hexagonal Sc6FeAl2 (space group P-62m) by MACE-MPA-0 (machine-learned potential) (remark: without LO-TO splitting) -> ω_max(Γ) 227 cm-1
hexagonal Ge2Bi2Te5 (space group P-3m1), -1.6% biaxial strain in the (0001) plane by DFT-LDA -> average volume per atom 29.3 Å³/atom
orthorhombic MoW2C (space group Cmcm) by SG4 -> average volume per atom 12.8 Å³/atom
In4Ga2Sb3As3 (space group P-4m2) by HSE06 hybrid DFT -> theoretical Eg (direct) 0.163 eV
monoclinic Sr3Pb5O8 (space group Cm) by GGA-PBEsol -> theoretical Eg (direct) 1.472 eV
cubic Cr4AgZnO8 (space group F-43m) by GGA-PBEsol -> elastic stiffness coefficient c44 61.10 GPa, νH 0.376, longitudinal sound speed in the polycrystalline material 6.701 km/s, transverse elastic wave velocity in the polycrystal 2.991 km/s, elastic Debye temperature θD 456.8 K
monoclinic Sr2LuAsO6 (space group C2/m) by revTPSS (remark: doubtful: it includes the strain energy of another functional's geometry) -> heat of formation -2.69 eV atom⁻¹
cubic HfS2 (space group Fd-3m) by HSE06+D3 -> length of lattice vector a 10.26 Å, ρ 5.966 g cm⁻³, avg. NN distance rNN 2.534 Å, min. NN distance for Hf 2.534 Å [experiment: HfS2 (hexagonal, P-3m1): density = 6.03 g/cm³ (theoretical density)]
orthorhombic Li3AgI4 (space group Pmm2) by HSE06 hybrid DFT -> energy relative to the I-42m ordering 0.395 meV atom⁻¹
cubic Cd3PbTe4 (space group Pm-3m) by r2SCAN meta-GGA -> heat of formation -0.39 eV atom⁻¹
trigonal Li2SnF6 (space group P321) by r2SCAN meta-GGA -> average volume per atom 11.3 Å³/atom
triclinic AgBiS (space group P1) by PET-OMat-S (machine-learned potential) (remark: without LO-TO splitting) -> ω_max(Γ) 265 cm-1
tetragonal FePb4 (space group P4/mcc), on the lattice of FeSn4 by r2SCAN meta-GGA (remark: doubtful) -> elastic stiffness coefficient c44 7.82 GPa, νH 0.417, longitudinal sound speed in the polycrystalline material 3.098 km/s, transverse elastic wave velocity in the polycrystal 1.170 km/s, elastic Debye temperature θD 139.7 K
rhombohedral Sc5Hf3N8 (space group R-3m) by r2SCAN meta-GGA -> average volume per atom 11.4 Å³/atom
CsGaCl3 (space group Pm-3m), started as Pm-3m by r2SCAN+D3(BJ) (remark: doubtful: it includes the strain energy of another functional's geometry) -> heat of formation -1.66 eV atom⁻¹
trigonal Ga5AlN3As3 (space group P3m1), +2.4% biaxial strain in the (0001) plane by DFT-LDA -> electronic DOS in a window of about ±0.4 eV centered on the Fermi energy 0.106 states/eV per atom
orthorhombic Ni3Sn2Bi (space group Cmcm) by vdW-DF2 -> theoretical VBM–CBM gap 0.00 eV
orthorhombic Pb2Sn2S3Te (space group Pmm2), -3.6% uniaxial strain along [100], other dimensions held by GGA-PBEsol -> strain energy 10.11 meV atom⁻¹, uniaxial stress σ (positive in tension) -3.409 GPa
rhombohedral InGaAl3P5 (space group R3m), +2.4% biaxial strain in the (0001) plane by r2SCAN meta-GGA -> theoretical Eg (direct) 1.524 eV
hexagonal TiAu2 (space group P6/mmm) by MACE-MPA-0 (machine-learned potential) -> average volume per atom 17.3 Å³/atom [experiment: TiAu2 (I4/mmm): volume = 16.74 Å³/atom (diffraction)]
Na2PtS2 (space group Immm), -1.6% uniaxial strain along [010] by GGA-PBEsol (remark: doubtful) -> electron band mass 0.39 m₀
CaSc2HfO6 (space group P-6m2) by HSE06 hybrid DFT -> threshold energy for strong absorption (10 per micrometer) 5.262 eV, optical reflectivity at a wavelength of 589 nm 11.87 %, index of refraction n for 589 nm light 2.051, extinction coefficient κ (λ = 589 nm) 0.000, index of refraction n for 193 nm light 2.364, extinction coefficient κ (λ = 193 nm) 0.690
tetragonal MgPb2ZnS4 (space group I-4), at 1 GPa by HSE06 hybrid DFT -> theoretical VBM–CBM gap 2.08 eV
hexagonal LaRuZn (space group P-62m) by optB86b-vdW -> theoretical VBM–CBM gap 0.00 eV